Relaxed structures from a DFT study of I on S's site in HfS2 (P-3m1)

They can include metastable forms and reference structures, such as a clean host or a free molecule. Learned potentials proposed many of the starting structures, and made any amorphous part.

A periodic cell (Hf18IS35, charge +1), relaxed in r2SCAN+rVV10 with forces of up to 0.12 eV/Å left:
54
Lattice="10.8913 0 0 5.4457 9.4321 0 0 0 11.7602" pbc="T T T"
Hf 5.458 3.135 0.007
Hf 7.276 6.3 0.005
Hf 14.516 6.307 0.01
S 3.628 2.109 1.383
S 7.279 2.104 1.389
S 5.449 5.244 1.415
S 9.073 5.231 1.386
S 12.717 5.236 1.389
S 7.249 8.391 1.384
S 10.905 8.395 1.4
S 14.534 8.4 1.389
I 10.89 2.1 1.798
S 1.831 1.041 4.504
S 5.452 1.043 4.462
S 9.069 1.045 4.503
S 3.626 4.189 4.459
S 7.276 4.187 4.457
S 10.896 4.209 4.503
S 9.086 7.343 4.462
S 12.705 7.343 4.462
S 5.452 7.351 4.457
Hf 5.451 3.146 5.883
Hf 9.071 3.149 5.932
Hf 1.827 3.15 5.931
Hf 3.636 6.292 5.882
Hf 7.266 6.289 5.882
Hf 10.896 6.306 5.914
Hf 5.446 9.424 5.933
Hf 9.095 9.428 5.915
Hf 12.698 9.426 5.916
S 3.649 2.099 7.342
S 7.252 2.098 7.343
S 5.449 5.241 7.316
S 9.074 5.254 7.341
S 12.718 5.254 7.34
S 7.272 8.374 7.341
S 14.518 8.373 7.345
S 10.896 2.098 7.351
S 10.897 8.386 7.361
S 1.796 1.066 10.305
S 5.45 1.059 10.293
S 9.1 1.066 10.285
S 3.687 4.228 10.265
S 7.22 4.224 10.26
S 10.892 4.172 10.306
S 5.449 7.29 10.264
S 9.078 7.337 10.293
S 12.715 7.34 10.294
Hf 1.928 3.214 11.611
Hf 8.973 3.203 11.613
Hf 5.441 9.322 11.613
Hf 7.263 0.004 11.705
Hf 10.896 6.309 11.723
Hf 9.092 9.427 11.718

A periodic cell (Hf18IS35, atomic moments summing to 0.6 μB), relaxed in r2SCAN+rVV10:
54
Lattice="10.8913 0 0 5.4457 9.4321 0 0 0 11.7602" pbc="T T T"
Hf 5.458 3.141 0.008
Hf 14.528 6.301 0.009
S 3.63 2.103 1.388
S 7.28 2.098 1.394
S 5.455 5.24 1.424
S 9.063 5.235 1.399
S 12.718 5.238 1.393
S 7.248 8.382 1.395
S 10.893 8.386 1.401
S 14.54 8.396 1.394
I 10.893 2.098 1.798
S 5.451 1.043 4.478
S 1.824 1.05 4.508
S 9.077 1.05 4.51
S 3.625 4.187 4.476
S 7.278 4.19 4.475
S 10.898 4.197 4.506
S 9.09 7.343 4.48
S 12.707 7.341 4.477
S 5.45 7.354 4.476
Hf 3.641 0 5.919
Hf 5.451 3.147 5.894
Hf 1.824 3.15 5.94
Hf 9.074 3.15 5.939
Hf 3.637 6.289 5.894
Hf 7.266 6.292 5.892
Hf 10.897 6.296 5.918
Hf 5.449 9.428 5.939
Hf 12.703 9.428 5.92
S 3.647 2.1 7.344
S 7.254 2.097 7.343
S 5.452 5.24 7.323
S 9.073 5.253 7.344
S 12.717 5.255 7.344
S 7.27 8.375 7.344
S 14.521 8.374 7.344
S 10.895 2.099 7.357
S 10.894 8.385 7.353
S 1.803 1.075 10.332
S 5.453 1.061 10.296
S 9.098 1.068 10.309
S 3.692 4.232 10.255
S 7.215 4.229 10.251
S 10.904 4.174 10.333
S 5.448 7.288 10.25
S 9.085 7.342 10.303
S 12.72 7.336 10.297
Hf 1.951 3.224 11.641
Hf 8.961 3.212 11.629
Hf 5.444 9.307 11.621
Hf 10.892 6.298 11.725
Hf 9.086 9.427 11.722
Hf 12.7 9.427 11.716
Hf 7.268 6.297 11.757

A periodic cell (Hf36IS71, atomic moments summing to 0.6 μB), relaxed in r2SCAN+rVV10:
108
Lattice="10.8913 -6.2881 -5.8801 0 12.5762 -5.8801 10.8913 6.2881 5.8801" pbc="T T T"
S 10.891 -2.115 -7.34
S 9.068 1.065 -7.338
S 12.713 1.065 -7.338
S 7.26 4.208 -7.31
S 10.89 4.221 -7.308
S 14.521 4.208 -7.31
S 5.456 7.333 -7.311
S 9.072 7.337 -7.258
S 12.71 7.337 -7.258
S 16.326 7.333 -7.311
S 3.639 10.472 -7.338
S 7.283 10.47 -7.309
S 10.89 10.488 -7.26
S 14.499 10.471 -7.309
S 18.142 10.471 -7.338
Hf 10.891 0.012 -5.922
Hf 9.079 3.152 -5.892
Hf 12.701 3.153 -5.892
Hf 7.253 6.286 -5.85
Hf 14.528 6.286 -5.851
Hf 5.454 9.433 -5.892
Hf 16.327 9.433 -5.893
Hf 10.891 12.586 -5.851
Hf 10.89 6.287 -5.824
Hf 9.073 9.436 -5.825
Hf 12.708 9.436 -5.825
S 9.059 -1.057 -4.509
S 12.723 -1.058 -4.51
S 7.257 2.099 -4.454
S 10.89 2.078 -4.464
S 14.524 2.101 -4.454
S 3.633 8.378 -4.454
S 18.148 8.378 -4.454
S 1.8 11.517 -4.509
S 5.43 11.533 -4.461
S 16.35 11.533 -4.461
S 19.982 11.517 -4.511
S 5.431 5.231 -4.438
S 9.068 5.221 -4.423
S 12.713 5.221 -4.423
S 16.35 5.231 -4.438
S 7.24 8.387 -4.422
S 10.891 8.383 -4.4
S 14.541 8.386 -4.423
S 9.064 11.541 -4.422
S 12.718 11.542 -4.422
I 10.89 -4.192 -4.114
S 5.462 1.05 -1.458
S 1.797 1.062 -1.457
S 16.319 1.051 -1.459
S 19.985 1.062 -1.456
S 3.697 4.234 -1.5
S 7.278 4.202 -1.452
S 14.503 4.202 -1.452
S 18.084 4.234 -1.501
S 5.46 7.353 -1.451
S 16.322 7.352 -1.451
S 9.072 13.608 -1.452
S 12.71 13.608 -1.452
S 10.89 16.694 -1.506
S 9.085 1.045 -1.43
S 12.697 1.045 -1.43
S 10.891 4.197 -1.447
S 9.081 7.341 -1.447
S 12.7 7.341 -1.446
S 7.263 10.481 -1.447
S 10.89 10.476 -1.447
S 14.518 10.481 -1.446
Hf 1.941 3.216 -0.152
Hf 19.841 3.216 -0.153
Hf 3.644 -0.005 -0.039
Hf 7.265 -0.007 -0.01
Hf 14.516 -0.006 -0.01
Hf 18.136 -0.005 -0.039
Hf 5.497 3.14 -0.012
Hf 9.087 3.148 -0.011
Hf 12.695 3.148 -0.011
Hf 16.284 3.141 -0.012
Hf 3.654 6.332 -0.013
Hf 7.274 6.294 -0.008
Hf 10.89 6.29 -0.01
Hf 14.508 6.294 -0.008
Hf 18.128 6.331 -0.013
Hf 5.455 9.44 -0.011
Hf 9.079 9.428 -0.009
Hf 12.702 9.429 -0.009
Hf 16.327 9.44 -0.011
Hf 7.257 12.564 -0.011
Hf 10.891 12.56 -0.008
Hf 14.524 12.564 -0.011
Hf 9.047 15.679 -0.014
Hf 12.734 15.68 -0.014
S 3.63 2.113 1.371
S 7.267 2.091 1.429
S 10.891 2.109 1.443
S 14.515 2.092 1.429
S 18.151 2.112 1.371
S 5.451 5.24 1.412
S 9.079 5.24 1.427
S 12.703 5.24 1.427
S 16.331 5.24 1.412
S 7.263 8.384 1.426
S 10.89 8.381 1.425
S 14.517 8.384 1.427
S 9.076 11.522 1.426
S 12.706 11.522 1.426
S 10.891 14.665 1.409
Hf 10.892 6.142 5.725

A periodic cell (Hf36IS71, charge +1), relaxed in r2SCAN+rVV10:
108
Lattice="10.8913 -6.2881 -5.8801 0 12.5762 -5.8801 10.8913 6.2881 5.8801" pbc="T T T"
S 10.89 -2.118 -7.34
S 9.068 1.063 -7.336
S 12.715 1.064 -7.337
S 7.259 4.208 -7.314
S 10.891 4.215 -7.305
S 14.523 4.208 -7.314
S 5.458 7.327 -7.314
S 9.074 7.335 -7.256
S 12.708 7.335 -7.257
S 16.324 7.326 -7.315
S 3.639 10.466 -7.337
S 7.281 10.469 -7.306
S 10.891 10.483 -7.256
S 14.5 10.468 -7.306
S 18.143 10.467 -7.336
Hf 10.892 0.017 -5.92
Hf 9.074 3.154 -5.892
Hf 12.708 3.154 -5.892
Hf 7.254 6.285 -5.852
Hf 14.528 6.284 -5.851
Hf 5.454 9.426 -5.893
Hf 16.328 9.425 -5.893
Hf 10.891 12.584 -5.851
Hf 10.891 6.284 -5.821
Hf 9.072 9.435 -5.822
Hf 12.709 9.434 -5.822
S 9.061 -1.056 -4.513
S 12.722 -1.054 -4.511
S 7.258 2.098 -4.452
S 10.892 2.082 -4.467
S 14.523 2.097 -4.452
S 3.63 8.383 -4.453
S 18.152 8.383 -4.452
S 1.8 11.52 -4.513
S 5.434 11.535 -4.468
S 16.35 11.536 -4.47
S 19.982 11.518 -4.511
S 5.433 5.234 -4.441
S 9.067 5.223 -4.422
S 12.715 5.223 -4.421
S 16.349 5.234 -4.441
S 7.241 8.386 -4.422
S 10.89 8.384 -4.399
S 14.541 8.385 -4.422
S 9.065 11.545 -4.421
S 12.716 11.544 -4.422
I 10.889 -4.195 -4.111
S 5.463 1.048 -1.457
S 16.321 1.048 -1.455
S 1.795 1.059 -1.459
S 19.987 1.06 -1.462
S 3.703 4.234 -1.508
S 7.279 4.196 -1.452
S 14.503 4.196 -1.452
S 18.08 4.234 -1.508
S 5.458 7.351 -1.453
S 16.323 7.351 -1.453
S 9.07 13.606 -1.454
S 12.711 13.605 -1.454
S 10.891 16.685 -1.509
S 9.09 1.042 -1.434
S 12.691 1.042 -1.434
S 10.891 4.19 -1.445
S 9.076 7.337 -1.444
S 12.706 7.336 -1.445
S 7.259 10.482 -1.444
S 10.892 10.481 -1.445
S 14.523 10.482 -1.445
Hf 1.948 3.221 -0.163
Hf 19.833 3.219 -0.164
Hf 3.645 -0.007 -0.041
Hf 7.27 -0.003 -0.013
Hf 14.511 -0.004 -0.013
Hf 18.14 -0.006 -0.041
Hf 5.496 3.144 -0.012
Hf 9.085 3.144 -0.011
Hf 12.697 3.145 -0.011
Hf 16.286 3.144 -0.011
Hf 3.654 6.333 -0.012
Hf 7.267 6.292 -0.008
Hf 10.892 6.291 -0.011
Hf 14.514 6.292 -0.008
Hf 18.127 6.333 -0.012
Hf 5.45 9.44 -0.012
Hf 9.079 9.431 -0.011
Hf 12.703 9.431 -0.011
Hf 16.331 9.44 -0.012
Hf 7.257 12.569 -0.012
Hf 10.89 12.569 -0.008
Hf 14.525 12.568 -0.012
Hf 9.05 15.676 -0.013
Hf 12.732 15.676 -0.014
S 3.632 2.113 1.368
S 7.262 2.097 1.429
S 10.891 2.11 1.44
S 14.52 2.097 1.428
S 18.15 2.114 1.37
S 5.447 5.242 1.414
S 9.077 5.241 1.423
S 12.706 5.242 1.424
S 16.335 5.242 1.415
S 7.262 8.385 1.423
S 10.891 8.384 1.423
S 14.52 8.384 1.423
S 9.076 11.528 1.424
S 12.705 11.528 1.423
S 10.891 14.671 1.414
Hf 10.889 6.133 5.717

A periodic cell (Hf18IS35, charge +1), relaxed in HSE06:
54
Lattice="10.8913 0 0 5.4457 9.4321 0 0 0 11.7602" pbc="T T T"
Hf 5.454 3.138 0.009
Hf 7.274 6.3 0.006
Hf 14.518 6.304 0.011
S 3.62 2.11 1.381
S 7.285 2.104 1.381
S 5.45 5.245 1.415
S 9.073 5.229 1.384
S 12.714 5.228 1.384
S 7.249 8.394 1.383
S 10.9 8.393 1.397
S 14.538 8.407 1.382
I 10.897 2.102 1.792
S 1.826 1.044 4.503
S 5.452 1.041 4.467
S 9.073 1.046 4.503
S 3.626 4.189 4.464
S 7.277 4.188 4.463
S 10.895 4.202 4.502
S 9.087 7.343 4.467
S 12.704 7.344 4.466
S 5.451 7.351 4.464
Hf 5.452 3.145 5.883
Hf 9.071 3.149 5.934
Hf 1.828 3.151 5.932
Hf 3.635 6.292 5.882
Hf 7.267 6.29 5.882
Hf 10.896 6.303 5.912
Hf 5.447 9.425 5.935
Hf 9.093 9.429 5.914
Hf 12.699 9.427 5.916
S 3.649 2.098 7.339
S 7.251 2.096 7.341
S 10.896 2.099 7.349
S 5.449 5.242 7.314
S 9.075 5.254 7.339
S 12.717 5.255 7.337
S 7.273 8.374 7.34
S 14.518 8.374 7.341
S 10.896 8.385 7.356
S 1.797 1.069 10.305
S 5.447 1.064 10.297
S 9.101 1.067 10.295
S 3.69 4.231 10.264
S 7.216 4.225 10.262
S 10.896 4.17 10.308
S 5.448 7.287 10.264
S 9.076 7.337 10.298
S 12.716 7.334 10.3
Hf 1.932 3.214 11.605
Hf 8.975 3.207 11.61
Hf 5.447 9.321 11.61
Hf 7.256 0 11.705
Hf 10.894 6.305 11.723
Hf 9.09 9.43 11.719

A periodic cell (Hf18IS35, net moment 1 μB), relaxed in HSE06 with forces of up to 0.16 eV/Å left:
54
Lattice="10.8913 0 0 5.4457 9.4321 0 0 0 11.7602" pbc="T T T"
Hf 5.456 3.14 0.008
Hf 14.525 6.297 0.01
S 3.628 2.102 1.397
S 7.279 2.101 1.401
S 5.453 5.237 1.432
S 9.069 5.23 1.408
S 12.716 5.23 1.402
S 7.25 8.381 1.399
S 10.895 8.383 1.409
S 14.542 8.394 1.395
I 10.898 2.103 1.775
S 1.824 1.048 4.508
S 5.451 1.042 4.474
S 9.077 1.048 4.508
S 3.624 4.188 4.472
S 7.277 4.187 4.472
S 10.897 4.199 4.509
S 9.087 7.345 4.474
S 12.705 7.345 4.475
S 5.45 7.354 4.473
Hf 3.643 0 5.92
Hf 7.259 -0.001 5.92
Hf 1.827 3.149 5.941
Hf 5.449 3.146 5.892
Hf 9.073 3.147 5.94
Hf 3.635 6.29 5.892
Hf 7.266 6.29 5.89
Hf 10.896 6.3 5.919
Hf 5.449 9.428 5.94
S 3.649 2.099 7.348
S 7.251 2.099 7.346
S 5.45 5.241 7.32
S 9.074 5.252 7.344
S 12.717 5.255 7.346
S 7.271 8.375 7.344
S 14.52 8.374 7.346
S 10.897 2.099 7.358
S 10.897 8.389 7.353
S 7.217 4.229 10.247
S 5.448 7.29 10.249
S 1.808 1.075 10.324
S 5.451 1.061 10.291
S 9.097 1.068 10.303
S 3.685 4.232 10.251
S 10.903 4.18 10.322
S 9.085 7.346 10.307
S 12.717 7.341 10.298
Hf 1.947 3.22 11.643
Hf 8.963 3.21 11.63
Hf 5.447 9.311 11.619
Hf 7.253 0.001 11.721
Hf 10.893 6.293 11.728
Hf 9.088 9.431 11.727
Hf 7.269 6.291 11.759

A periodic cell (Hf18IS35, charge +1), relaxed in DD-RSH-CAM:
54
Lattice="10.8913 0 0 5.4457 9.4321 0 0 0 11.7602" pbc="T T T"
Hf 5.453 3.137 0.011
Hf 7.274 6.301 0.007
Hf 14.518 6.304 0.013
S 3.618 2.11 1.385
S 7.287 2.103 1.384
S 5.45 5.245 1.421
S 9.074 5.229 1.389
S 12.714 5.226 1.388
S 7.25 8.396 1.388
S 10.9 8.393 1.402
S 14.539 8.408 1.385
I 10.897 2.103 1.795
S 1.825 1.046 4.498
S 5.451 1.041 4.464
S 9.075 1.046 4.499
S 3.624 4.188 4.46
S 7.278 4.187 4.46
S 10.895 4.2 4.497
S 9.087 7.343 4.464
S 12.704 7.344 4.463
S 5.451 7.353 4.46
Hf 5.451 3.146 5.883
Hf 9.072 3.149 5.934
Hf 1.827 3.15 5.933
Hf 3.635 6.292 5.882
Hf 7.267 6.291 5.882
Hf 10.896 6.301 5.912
Hf 5.448 9.426 5.935
Hf 9.09 9.43 5.915
Hf 12.701 9.428 5.916
S 3.65 2.099 7.344
S 7.251 2.098 7.345
S 5.45 5.242 7.318
S 9.074 5.254 7.343
S 12.718 5.255 7.342
S 7.272 8.374 7.344
S 14.52 8.374 7.345
S 10.897 2.099 7.355
S 10.896 8.385 7.358
S 1.798 1.068 10.299
S 5.446 1.064 10.293
S 9.101 1.066 10.29
S 3.691 4.231 10.259
S 7.215 4.225 10.259
S 10.896 4.171 10.302
S 5.448 7.286 10.261
S 9.075 7.337 10.295
S 12.716 7.332 10.296
Hf 1.932 3.214 11.603
Hf 8.976 3.208 11.609
Hf 5.449 9.322 11.608
Hf 7.255 -0.001 11.704
Hf 10.894 6.305 11.724
Hf 9.09 9.43 11.719

A periodic cell (Hf18IS35, net moment 1 μB), relaxed in DD-RSH-CAM:
54
Lattice="10.8913 0 0 5.4457 9.4321 0 0 0 11.7602" pbc="T T T"
Hf 5.457 3.14 0.01
Hf 7.269 6.291 0
Hf 14.525 6.297 0.013
S 3.625 2.102 1.401
S 7.283 2.102 1.406
S 5.454 5.238 1.438
S 9.069 5.228 1.413
S 12.715 5.228 1.406
S 7.248 8.382 1.404
S 10.895 8.382 1.413
S 14.543 8.397 1.4
I 10.897 2.103 1.786
S 1.825 1.048 4.505
S 5.451 1.042 4.469
S 9.076 1.049 4.505
S 3.623 4.187 4.466
S 7.278 4.187 4.466
S 10.897 4.2 4.505
S 9.088 7.344 4.469
S 12.704 7.345 4.47
S 5.45 7.354 4.468
Hf 3.644 -0.001 5.92
Hf 1.827 3.15 5.941
Hf 5.45 3.147 5.891
Hf 9.073 3.149 5.941
Hf 3.635 6.29 5.891
Hf 7.267 6.29 5.889
Hf 10.896 6.3 5.919
Hf 5.449 9.428 5.941
Hf 12.704 9.431 5.92
S 5.451 5.242 7.323
S 9.074 5.253 7.349
S 7.271 8.374 7.349
S 14.52 8.373 7.35
S 3.65 2.099 7.351
S 7.251 2.099 7.35
S 10.897 2.099 7.363
S 12.717 5.255 7.35
S 10.897 8.388 7.359
S 3.686 4.232 10.248
S 7.216 4.229 10.243
S 5.448 7.289 10.245
S 1.809 1.075 10.316
S 5.451 1.061 10.287
S 9.095 1.068 10.296
S 10.903 4.181 10.313
S 9.085 7.345 10.302
S 12.717 7.34 10.295
Hf 1.944 3.219 11.64
Hf 8.965 3.21 11.628
Hf 5.447 9.313 11.617
Hf 7.253 0.001 11.722
Hf 10.893 6.292 11.728
Hf 9.087 9.43 11.727
